First-principles data

crystal	symmetry	system	expt.	theory	remark	result
Fe₂TiSi₃	Cmmm	-	-	MS-B86bl	-	heat of formation -0.2 eV atom⁻¹
ordered Mg₀.₅Hg₀.₅Te	Pmn2₁	-	-	SevenNet-0 (machine-learned potential)	-	ΔE relative to the I-42d configuration -7.921 meV/atom
Pb2Cd3Se3Te2	R3m	on the lattice of Hg2Cd3Se3Te2	-	r2SCAN	-	average nearest-neighbor distance 2.696 Å; average nearest-neighbor distance at the 4-coordinate Pb site 2.905 Å
CuSrSeF	P4/nmm	-	CuSrSeF (P4/nmm): band gap = 2.8 eV (film, UV-vis-NIR optical transmission)	HSE06	-	theoretical energy gap 2.4 eV
L12 CoNi3	Pm-3m	-	-	r2SCAN	-	volume per atom 11 Å3/atom
Sc5Sb4S	I4/m	-	-	WC	-	heat of formation -1.2 eV atom⁻¹
laitakarite (Bi4Se3)	R-3m	-	volume = 30.08 Å³/atom (diffraction)	r²SCAN+D3(BJ)	-	volume per atom 31 Å3/atom
NiBa₄	Fdd2	+2% biaxial strain parallel to (001), zero out-of-plane strain	-	r2SCAN	-	near-Fermi-level density of states (DOS, window half-width ≈ 0.2 eV) 0.828 states/eV per atom; strain energy E_s 2.559 meV/atom; mean biaxial stress (tension positive) 0.472 GPa
MnRb₂Br₄	Fmmm	+2% strain along [001], no Poisson relaxation	-	PBEsol	doubtful	m_e* 4.78 m_0
SnU	Pm-3m	-	-	OFR2	-	magnetic moment per atom 1.7 μB/atom
C2N2Se	Cmce	-	-	r²SCAN+rVV10	-	theoretical energy gap 3.9 eV
MoTa₄Nb	C2/m	at the lattice parameters of NbW₄Mo	-	r2SCAN	-	average nearest-neighbor distance 2.716 Å; average nearest-neighbor distance at the 8-coordinate Ta site 2.768 Å
ZrHf₂Se₅Te	P3m1	-	-	r2SCAN	-	theoretical energy gap 0.0 eV
chalcopyrite GaAgTe₂	-	under 1 GPa pressure	GaAgTe2 (chalcopyrite, I-42d) at ambient pressure: band gap = 1.31 eV (300 K, direct)	HSE06	-	theoretical energy gap 1.3 eV
C34H22S4	C2/m	at 0.5 GPa	C34H22S4 (C2/m) at ambient pressure: volume = 11.16 Å³/atom (150 K, diffraction)	r²SCAN+D3(BJ)	-	volume per atom 10 Å3/atom
Sr2Pd4As3Sb	P-4m2	-	-	WC	-	near-Fermi-level density of states (DOS, window half-width ≈ 0.2 eV) 0.517 states/eV per atom